| Compound | Symmetry | System | experimental value | Theory | Remark | ω_max(Γ) [cm-1] |
|---|---|---|---|---|---|---|
| Cd2Hg2ZnS5 | I-4m2 | -1.5% biaxial strain in the (001) plane, other dimensions held | - | DFT-r2SCAN | without LO-TO splitting | 308 |
| iodine | P2/c, No. 13 | - | I (Cmce): highest zone-centre phonon = 189.7 cm⁻¹ (Raman spectroscopy) | rVV10 | without LO-TO splitting | 140 |